As measured, unstrained AlPS4 (P222) has a volume of 23.99 Å³/atom (diffraction).
Task: estimate the r2SCAN result for AlPS4 (I-4) ((001)-plane biaxial strain: -1%).
Answer: V/N 22.5 Å3/atom

Q: What does r2SCAN give for Br6Cu2Mo (R-3)?
A: The electronic density of states near the Fermi level (within about 0.2 eV) is 0.568 states/eV per atom, the spin polarization near the Fermi level is 98.70 % and the highest spin magnetic moment among all atomic sites is 1.992 μB.